Calculated properties

[PBEsol+DMFT] Sn4TiS4Se6 [P3m1]: largest lasting moment of a d shell in the paramagnet = 0.041 μB, largest instantaneous moment of a d shell = 1.426 μB
[HSE06] CoPt3 [Pm-3m], -1.5% isotropic strain within the (001) plane: density of states within about 0.2 eV of the Fermi level = 0.478 states/eV per atom, spin polarisation near the Fermi level = 3.42 %, largest spin moment on one atom = 2.479 μB, energy relative to the unstrained cell = 5.813 meV/atom, mean in-plane stress, positive in tension = -4.422 GPa [measured: unstrained CoPt3 (Pm-3m): ordered moment 1.64 μB (for Co, polarized neutron diffraction)]
[r²SCAN] AgLi2PS4 [I-42m] (remark: without LO-TO splitting): highest zone-center phonon = 526 cm-1
[LDA (VWN)] Ga2AlNP2 [I-4m2]: computed smallest direct gap = 0.622 eV
[r²SCAN] In4Co [I4/mmm]: density of states within about 0.2 eV of the Fermi level = 0.589 states/eV per atom
[r²SCAN] BaCuSn3 [I4mm]: lattice constant a = 4.944 Å, lattice constant c = 11.02 Å, density = 6.870 g/cm³, mean distance to the nearest neighbour = 2.862 Å, shortest distance from Ba to its first shell of neighbours = 3.633 Å, longest distance from Ba to its first shell of neighbours = 3.865 Å
[PBEsol] In3Ga5P2As6 [R3m]: volume = 24 Å³/atom
[r²SCAN+rVV10+SOC] Cd3IrAu2 [P4/mmm]: density of states within about 0.2 eV of the Fermi level = 0.401 states/eV per atom